First-principles data

formula; symmetry; case; method; calculated bandgap energy [eV]; measured
Pb₂RbCl₅; P2₁/c; -; PBE0; 5.34; band gap 4.83 eV (monoclinic)
MgTe₂O₅; Pbcn; -; r2SCAN+rVV10; 2.69; -
spinel Ga₂ZnO₄; -; -; PBE0; 5.10; -
ThBa₃Se₇; Imm2; after r2SCAN+rVV10 structural relaxation; DD-RSH-CAM with spin-orbit coupling; 2.12; -
NaH; Fm-3m; -; PBE0; 5.56; -
inverse spinel Fe₂NiO₄; Imma; structure optimized with r2SCAN+U; B3LYP; 2.49; -
Ti₄BaO₉; Pmmn; -; r2SCAN; 3.23; band gap 3.7 eV
Cu₂BaGeS₄; P3₁21; structure from r2SCAN relaxation; LC-ωPBE; 7.16; band gap 2.47 eV (powder)
tetragonal BiOI; P4/nmm; after r2SCAN+rVV10 structural relaxation; G0W0 from HSE06; 2.93; band gap 1.75 eV (tetragonal matlockite (PbFCl type))
RuO2; P42/mnm; -; vdW-DF-cx; 0.00; band gap 0 eV (rutile, metallic, no gap)
PbVO₅SeF; Pbca; -; PBE0; 5.03; PbVO5SeF (orthorhombic): band gap 2.69 eV
W₂Na₂O₇; Cmce; -; HSEsol; 5.55; -
calcite-type GaBO₃; R-3c; structure from r2SCAN relaxation; B3LYP; 6.55; -
NbCsB₂O₆; Pmn2₁; -; HSE06; 5.09; -
monazite-type SrSeO₄; -; -; optB86b-vdW; 3.62; -
CdI2-type GeI₂; P-3m1; after r2SCAN+rVV10 structural relaxation; an optimally tuned hybrid with spin-orbit coupling; 2.75; band gap 2.59 eV (optical measurement)